Benchmark for Ca2FeReO6 (P21/c)

Bulk modulus
- experiment: 189 GPa (powder, 295 K, synchrotron XRD in a diamond anvil cell to about 30 GPa)
- calculated, r2SCAN: 175 GPa
- calculated, r²SCAN+U: 147 GPa

Net moment
- experiment: 0.312 μB (saturation moment per atom, polycrystal, 4 K, extraction magnetometry at 30 T)
- experiment: 0.22 μB (saturation moment per atom, double perovskite, 4.2 K, at 5 T)
- experiment: 0.24 μB (saturation moment per atom, double perovskite)
- calculated, PBE: 0.3 μB/atom
- calculated, r2SCAN: 0.3 μB/atom
- calculated, PBE+U: 0.3 μB/atom
- calculated, r²SCAN+U: 0.3 μB/atom
- calculated, vdW-DF2: 0.1 μB/atom

Band gap
- experiment: 0.05 eV (monoclinic double perovskite, approximate, below 150 K, photoelectron spectroscopy)
- calculated, r²SCAN+U: 0.14 eV
- calculated, HSE06: 0.55 eV
- calculated, r2SCAN: 0.00 eV
- calculated, PBE: 0.00 eV
- calculated, vdW-DF2: 0.00 eV